First-principles data

* orthorhombic Gd<sub>2</sub>B<sub>3</sub>C<sub>2</sub> (space group #65), +0.75% uniaxial strain along [001]: r2SCAN meta-GGA volume 13 Å³/atom
* monoclinic CdV<sub>2</sub>Se<sub>4</sub> (space group #12): r2SCAN meta-GGA volume 20 Å³/atom
* tetragonal CBrN (space group #129): HSE06+D3 calculated smallest direct gap 6.762 eV
* L11 PtCu (space group #166): r2SCAN meta-GGA volume 14 Å³/atom
* rhombohedral CoGaB<sub>2</sub>O<sub>6</sub> (space group #148), spins alternating (0001) planes: DFT (PBEsol) density 4.998 g/cm³, mean distance to the nearest neighbour 1.495 Å
* cubic MgFeIrSn (space group #216): MACE-MPA-0 (machine-learned potential) volume 16 Å³/atom
* monoclinic CrTe<sub>2</sub> (space group #12), spins up-up-down: r2SCAN meta-GGA net moment 0.3 μB/atom; vs measured: CrTe2 (P-3m1): saturation moment per atom = 0.5667 μB
* rhombohedral In<sub>5</sub>Ga<sub>2</sub>Sb<sub>7</sub> (space group #160): SG4 bulk modulus 45 GPa
* tetragonal Cu<sub>2</sub>GaAlS<sub>4</sub> (space group #82), +3% uniaxial strain along [110]: vdW-DF3-opt2 calculated smallest direct gap 1.119 eV
* tetragonal V<sub>5</sub>Pd (space group #123), +0.8% biaxial strain in the (001) plane: r2SCAN meta-GGA density of states within about 0.2 eV of the Fermi level 1.023 states/eV per atom, energy relative to the unstrained cell 1.447 meV/atom, mean in-plane stress, positive in tension 2.356 GPa
* tetragonal Mn<sub>6</sub>GaGe (space group #123), +2% biaxial strain in the (100) plane, other dimensions held: r2SCAN meta-GGA mean distance to the nearest neighbour 2.670 Å, shortest distance from Ge to its first shell of neighbours 2.689 Å, longest distance from Ge to its first shell of neighbours 2.720 Å
* orthorhombic Nb<sub>2</sub>Co<sub>2</sub>GeSi (space group #26), at 8 GPa: PET-OMat-S (machine-learned potential) volume 13 Å³/atom
* Nb3AlN (space group Cmcm), on the lattice of Nb3GaN: r²SCAN+SOC density of states within about 0.2 eV of the Fermi level 0.503 states/eV per atom
* rhombohedral VSe<sub>2</sub> (space group #166), on the lattice of SnSe2: vdW-DF-C09 density of states within about 0.2 eV of the Fermi level 1.193 states/eV per atom, spin polarisation near the Fermi level 83.09 %, largest spin moment on one atom 1.567 μB
* rhombohedral Tl<sub>3</sub>TeO<sub>3</sub>F<sub>3</sub> (space group #146): mBJ calculated band gap 3.6 eV
* tetragonal IrPtPd<sub>4</sub>Au<sub>2</sub> (space group #139): r2SCAN meta-GGA (remark: doubtful: the average over energy may be far from the value at the Fermi level itself, and can even change the other way) density of states within about 0.2 eV of the Fermi level 1.189 states/eV per atom
* monoclinic MnHgF<sub>2</sub> (space group #12), +2% biaxial strain in the (001) plane: GW (G₀W₀@r²SCAN) calculated band gap 1.7 eV
* tetragonal MgScSn<sub>6</sub> (space group #123): PET-OMat-S (machine-learned potential) volume 25 Å³/atom
* triclinic AgHg<sub>2</sub>ScSe<sub>2</sub>S<sub>2</sub> (space group #1): B1WC calculated band gap 1.7 eV
* TiRu (space group Pm-3m), on the lattice of TiCo: DFT (PBEsol) density of states within about 0.2 eV of the Fermi level 0.262 states/eV per atom, mean Fermi velocity 7.764 10⁵ m/s
* cubic Y<sub>4</sub>Ir<sub>7</sub>Pb<sub>6</sub> (space group #229), -0.5% uniaxial strain along [001]: r2SCAN meta-GGA volume 20 Å³/atom
* tetragonal CaPt<sub>2</sub>GaPb (space group #129), -1.6% biaxial strain in the (001) plane: DFT (PBEsol) (remark: doubtful) energy relative to the unstrained cell 2.891 meV/atom
* tetragonal Fe<sub>5</sub>CoRh<sub>2</sub> (space group #139): DFT (PBEsol) volume 12 Å³/atom
* hexagonal FeCd<sub>2</sub>Al<sub>3</sub>Ga<sub>3</sub> (space group #189): DFT (PBEsol) density 6.206 g/cm³, mean distance to the nearest neighbour 2.561 Å, lattice constant a 7.303 Å, lattice constant c 3.307 Å, mean distance from the Cd site to its 9 nearest neighbours 2.866 Å
* triclinic C<sub>7</sub>H<sub>9</sub>NO<sub>2</sub>Se (space group #1): HSE06+D3(BJ) calculated band gap 5.1 eV
* orthorhombic TiNbMoCu (space group #47), +1.5% biaxial strain in the (001) plane: LAK calculated band gap 0.0 eV
* tetragonal Ti<sub>2</sub>Ru<sub>4</sub>Ni<sub>2</sub>B (space group #139): HSE06 hybrid DFT calculated band gap 0.0 eV
* tetragonal ZrVSb (space group #139): DFT (PBEsol) elastic constant C33 236.1 GPa, elastic constant C44 40.93 GPa, Poisson's ratio (Hill average) 0.337, longitudinal speed of sound in a polycrystal 5.164 km/s, transverse speed of sound in a polycrystal 2.562 km/s, elastic Debye temperature 321.0 K
* BaV4O6 (space group P4/mmm), on the lattice of BaNb4O6: r2SCAN meta-GGA (remark: doubtful) reflectance at 589 nm 31.50 %, refractive index at 589 nm 2.606, extinction coefficient at 589 nm 1.488, refractive index at 193 nm 1.949, extinction coefficient at 193 nm 1.117
* rhombohedral In<sub>2</sub>Ga<sub>2</sub>SeTe<sub>3</sub> (space group #160): r2SCAN meta-GGA lattice constant a 4.230 Å, lattice constant c 41.56 Å, density 6.426 g/cm³, mean distance to the nearest neighbour 2.936 Å, shortest distance from In to its first shell of neighbours 2.833 Å, longest distance from In to its first shell of neighbours 3.112 Å
* rhombohedral NaHg (space group #166), at 4 GPa: r2SCAN meta-GGA volume 23 Å³/atom; vs measured: NaHg (Cmcm) at ambient pressure: volume = 25.26 Å³/atom (diffraction)
* Fe3IrSi4 (space group R3): rMS-RPBEl (remark: doubtful: it includes the strain energy of another functional's geometry) energy of formation -0.5 eV/atom